Calculated properties

Mn3PoSe8O24 (space group #2) was studied in HSE06, where its calculated bandgap equals 2.52 eV.
Sr2Cs3F7 (space group #139) was studied in r2SCAN+rVV10, where its E_f equals -3.58 eV per atom.
KCo4Al2As2 (space group P4/mmm) was studied in r2SCAN, where its E_f equals -0.33 eV per atom.
CsGeBr3 (space group #19) was studied in HSE06+D3, where its atomic volume equals 34.2 Å³/atom.
Within r2SCAN, Cu6NbO8 (space group I422) is found to have a Wulff shape elongation of 1, a flatness of the minimum-surface-energy crystal shape of 1.08, an area fraction of the dominant facet family in the Wulff shape of 68 %, a mean surface energy of the equilibrium morphology of 0.48 J/m², a ΔEf (5 nm particle) of -1.067 eV per atom and a sphericity Ψ of the equilibrium particle shape of 0.91.
Ta2TiO7 (space group #46) was studied in r2SCAN, where its bulk elastic modulus equals 176 GPa.
orthorhombic GaLaO3 was studied in r2SCAN, where its bulk elastic modulus equals 180 GPa. Measurements on GaLaO3 (Pnma) find a bulk modulus of 172 GPa (isothermal equation of state from diffraction to 2.2 GPa).
In5Ru8Hf5 (space group #65) was studied in a search for other structures (r2SCAN, from learned potentials' guesses), where its energy above this phase of the most stable alternative polymorph from a structure search equals 6 meV atom⁻¹.
Within r2SCAN+rVV10, Ba4O3 (space group R-3m) is found to have a net magnetic moment μ of 0.00 μ_B/atom.
Within vdW-DF3-opt2, GaO2H2F (space group #14) is found to have a calculated bandgap of 4.10 eV.
Within r2SCAN+D4, Bi4GeTe4 (space group #164) is found to have a net magnetic moment μ of 0.00 μ_B/atom.
Mg2SrAs2 (space group #194) was studied in derived from a search for surface states (r2SCAN) (remark: may differ on a face or cut of like energy), where its surface-to-bulk band gap ratio (semilocal DFT) equals 98 %.